First-principles data

## MgZn3Te4 (P-4m2)
r2SCAN+rVV10 results
volume: 29.4 Å³ per atom

## monoclinic Ba3Mg2Bi4 (No. 12)
r2SCAN+rVV10 results
volume: 36.9 Å³ per atom

## PtBe8Ge7As16 (I-4)
r²SCAN results
volume: 19.8 Å³ per atom

## triclinic Ag16BiAl15Se8S24 (No. 1)
HSE results
volume: 22.6 Å³ per atom

## monoclinic Zr3N4 (No. 12), no spin
r²SCAN results
volume: 13.6 Å³ per atom
measured: Zr3N4 (I-43d): volume 10.94 Å³/atom (diffraction)

## tetragonal In2SiS (No. 122)
HSE results
volume: 27.2 Å³ per atom

## rhombohedral Ag2Bi4Te7 (No. 166)
r2SCAN+rVV10 results
volume: 31.6 Å³ per atom

## Pb23CdO24 (Amm2)
HSE06+D3 results
volume: 19.1 Å³ per atom

## tetragonal Ba5OS4 (No. 79)
r²SCAN results
volume: 31.0 Å³ per atom

## monoclinic Mn5Fe2 (No. 15)
r²SCAN results
volume: 13.3 Å³ per atom

## orthorhombic Rb5YO4 (No. 61)
r²SCAN results
volume: 24.8 Å³ per atom

## monoclinic CrRh2Te4 (No. 12)
r²SCAN results
volume: 23.4 Å³ per atom

## hexagonal VRu3 (No. 194)
r²SCAN results
volume: 13.4 Å³ per atom

## rhombohedral CrHf3S8 (No. 166)
r2SCAN+rVV10 results
volume: 21.6 Å³ per atom

## trigonal BaCeI6 (No. 163)
r2SCAN+rVV10 results
volume: 47.4 Å³ per atom

## rhombohedral Pd3Tl2S2 (No. 166)
r²SCAN results
volume: 20.2 Å³ per atom

## monoclinic Na2Mg2C12O12·2H2O (No. 14)
r²SCAN results
volume: 10.6 Å³ per atom

## triclinic Y16CrMo15O48 (No. 2)
r2SCAN+U results
volume: 12.3 Å³ per atom

## monoclinic Ti2VO5 (No. 15)
r²SCAN results
volume: 10.6 Å³ per atom

## tetragonal Gd2AsO5 (No. 85)
r²SCAN results
volume: 12.8 Å³ per atom

## hexagonal CoAs (No. 194)
r2SCAN+rVV10 results
volume: 13.4 Å³ per atom
measured: CoAs (Cmcm): volume 13.43 Å³/atom (diffraction)

## SrAg2SiS4 (I222)
r²SCAN results
volume: 22.0 Å³ per atom

## orthorhombic VSe (No. 62), no spin
r²SCAN results
volume: 15.9 Å³ per atom
measured: VSe (P63/mmc): volume 16.59 Å³/atom (diffraction)

## triclinic Na2SnO2 (No. 2)
r2SCAN+rVV10 results
volume: 15.8 Å³ per atom